Calculations on RbCl<sub>2</sub> (I4/mmm, #139) (-1.5% (110) biaxial strain) with HISS yield a calculated band gap of 5.1 eV. With LDA, we obtain for alpha-Si<sub>3</sub>N<sub>4</sub> (shear strain of +5.4% between the [0001] and [11-20] directions) a calculated band gap of 4.4 eV. In the lab, unstrained Si3N4 (P31c) shows an optical gap of 5.6 eV (powder, diffuse reflectance edge). With HSE06, we obtain for Ag<sub>2</sub>CdSnTe<sub>4</sub> (I-42m, #121) a calculated band gap of 0.6 eV. Calculations on RbAlP (C2/m, #12) (uniaxial [010] strain of +0.8%) with DD-r2SCANH yield a calculated band gap of 1.4 eV. Calculations on Cs₂NaLaF₆ (I4/m) (using the Rb₂NaLaF₆ cell parameters) with HSE06 yield a calculated band gap of 9.1 eV. Calculations on FePt<sub>3</sub>Mg<sub>2</sub> (P4/mmm, #123) with HSE12s yield a calculated band gap of 0.0 eV. With revM11, we obtain for Pb2CaB6O12 (R-3) (-2.25% biaxial strain in the (0001) plane) a calculated band gap of 10.5 eV. With HSE06, we obtain for Ca1 O8 P2 Ti1 (C2/m) a calculated band gap of 4.1 eV. With HSE06+D3, we obtain for C<sub>5</sub>H<sub>13</sub>O<sub>3</sub>P (P2<sub>1</sub>/c, #14) a calculated band gap of 6.6 eV. With GW (G0W0@r2SCAN), we obtain for C10H6Cl2N2S2 (P-1) a calculated band gap of 4.4 eV. Calculations on YPd<sub>4</sub>Cu<sub>2</sub>Si (R-3m, #166) (+0.75% (0001) biaxial strain) with v2-sregTM yield a calculated band gap of 0.0 eV. Calculations on IrSbTe (P2<sub>1</sub>3, #198) with HSE06 yield a calculated band gap of 1.3 eV. Calculations on ordered HgSn<sub>0.5</sub>Si<sub>0.5</sub>P<sub>2</sub> (Aem2, #39) with PBEsol yield a calculated band gap of 0.0 eV. With HSE06, we obtain for Ta<sub>2</sub>Mo<sub>5</sub>Co (Pmmm, #47) a calculated band gap of 0.0 eV. With PBEsol+DMFT, we obtain for MnFe<sub>3</sub>PtCo (Pmm2, #25) a calculated band gap of 0.0 eV. Calculations on post-aragonite CaCO<sub>3</sub> (pressurized to 6 GPa) with rSCAN yield a calculated band gap of 4.9 eV. With rVV10, we obtain for SiMnSe4 (C2/m) (on the lattice of TiMnSe4) a calculated band gap of 0.0 eV. Calculations on C<sub>12</sub>O<sub>12</sub>Ru<sub>4</sub>S<sub>4</sub> (I-43m, #217) (pressurized to 3 GPa) with DD-r2SCANH yield a calculated band gap of 4.5 eV. Calculations on Ag<sub>6</sub>AsPO<sub>8</sub> (R3, #146) (-1.5% (10-10) biaxial strain) with HSE06 yield a calculated band gap of 1.5 eV. With r²SCAN, we obtain for CaTl<sub>2</sub>Bi<sub>2</sub> (Cmcm, #63) (remark: doubtful: it relaxed to a cell whose proportions differ from the given one's by over 8%) a calculated band gap of 0.0 eV. With LDA, we obtain for Mo<sub>4</sub>N<sub>3</sub> (I4/mmm, #139) (keeping the Ti<sub>4</sub>N<sub>3</sub> lattice) a calculated band gap of 0.0 eV. With r²SCAN, we obtain for NaLuTe<sub>2</sub> (R-3m, #166) a calculated band gap of 1.6 eV. Calculations on HfMn4Zn (F-43m) with PBEsol+DMFT yield a calculated band gap of 0.0 eV. Calculations on Cr<sub>7</sub>Ir (P4/mmm, #123) with r²SCAN (remark: doubtful) yield a calculated band gap of 0.0 eV.